Computed values

compound  symmetry  case  method  remark  result  lab value
Pb2SSe  I41/amd  -  HSE06  -  cell volume per atom 27.9 Å³ per atom  -
tetragonal PbTiO3  P4mm  +4.5% shear strain between [110] and [001]  PBEsol  doubtful: it relaxed to a cell whose proportions differ from the given one's by over 8%; without LO-TO splitting  ω_max(Γ) 678 1/cm  unstrained PbTiO3 (tetragonal perovskite, P4mm): highest zone-centre phonon 626.8 cm⁻¹ (ceramic, 300 K, unpolarised Raman)
Cd4MgS5  R3m  -  r2SCAN  -  CBM effective mass 0.18 m₀  -
SrSeO4  I41/a  -  B1WC  -  calculated direct band gap 5.589 eV  -
KTlInTaSe4  I222  -  r2SCAN  -  a-axis lattice constant 7.846 angstrom; b 7.964 angstrom; lattice constant c 8.055 angstrom; density 5.642 g cm⁻³; average nearest-neighbour interatomic distance 2.721 angstrom  -
Nb3C  Cmcm  -  PBEsol  -  elastic Debye temperature θ_D 486.5 K  -
Ru6AlSi  P4/mmm  -  PET-OMat-S (machine-learned potential)  -  elastic constant C44 68.03 GPa; ν (Hill average) 0.403; v_L (polycrystal) 5.446 km s⁻¹; polycrystalline transverse sound velocity 2.196 km s⁻¹; elastic Debye temperature θ_D 308.7 K  -
Ti4Al3  P6/mmm  -  PBEsol  without LO-TO splitting  ω_max(Γ) 500 1/cm  -
RbCdIrCl6  P312  -  HISS  -  G_VRH 8.19 GPa; polycrystalline Young's modulus (Hill) 21.47 GPa; elastic constant C11 41.95 GPa; elastic constant C12 20.61 GPa; elastic constant C13 11.10 GPa; elastic constant C33 19.29 GPa  -
Ba2OsBiO6  R-3  -  SevenNet-l3i5+D3(BJ) (machine-learned potential)  not the ground state  lowest Γ-point phonon frequency excluding acoustic modes (imaginary reported as negative) 40.07 1/cm  -
CsAgSnCl6  P312  +2.25% shear strain between [11-20] and [1-100]  evGW0@r2SCAN  -  calculated direct band gap 4.986 eV  -
Mg2InN  R-3m  -  r2SCAN  -  cell volume per atom 16.9 Å³ per atom  -